Computed values

At the r²SCAN level, RbTiO2(OH) (Pm, no. 6) shows a volume of 14.0 Å³ per atom. According to r²SCAN, PbGeTeO6 (P312, no. 149) has a volume of 13.7 Å³ per atom. According to r²SCAN, Na2HfF6 (sodium hexafluorohafnate) (P-31m, no. 162) has a volume of 13.7 Å³ per atom. According to r²SCAN, RbPdTlP2 (Cmcm, no. 63) has a volume of 26.8 Å³ per atom. According to GGA-PBE, Ti2InB (P63/mmc, no. 194) has a volume of 16.4 Å³ per atom. At the r²SCAN level, CsCu2Cl3 (Cmcm) shows a volume of 26.4 Å³ per atom. As measured, CsCu2Cl3 (Cmcm) has a volume of 26.35 Å³/atom (diffraction). At the r²SCAN level, NaSr2N (P-3m1, no. 164) shows a volume of 32.2 Å³ per atom. According to r2SCAN+rVV10, K2Ga2Sb2O7 (P-3) has a volume of 17.7 Å³ per atom. At the r²SCAN level, Tc5Si3 (I4/mcm) shows a volume of 13.3 Å³ per atom. At the r²SCAN level, Re3H (P6322, no. 182) shows a volume of 11.4 Å³ per atom. At the r²SCAN level, MgAuScS3 (P3m1) shows a volume of 23.0 Å³ per atom. At the r2SCAN+rVV10 level, InPS4 (Pc, no. 7) shows a volume of 23.9 Å³ per atom. Experimentally, InPS4 (I-4) has a volume of 23.87 Å³/atom (diffraction). According to r2SCAN+D4, ZrCl3 (C2/m) has a volume of 26.1 Å³ per atom. According to r²SCAN, LiYIn2 (Fm-3m, no. 225) has a volume of 23.6 Å³ per atom. At the r²SCAN level, CaAl2O4 (monocalcium aluminate) (C2, no. 5) shows a volume of 12.9 Å³ per atom. In experiments on CaAl2O4 (P21/c), the volume is 12.73 Å³/atom (diffraction). According to r²SCAN, YInTeO6 (P321, no. 150) has a volume of 13.1 Å³ per atom.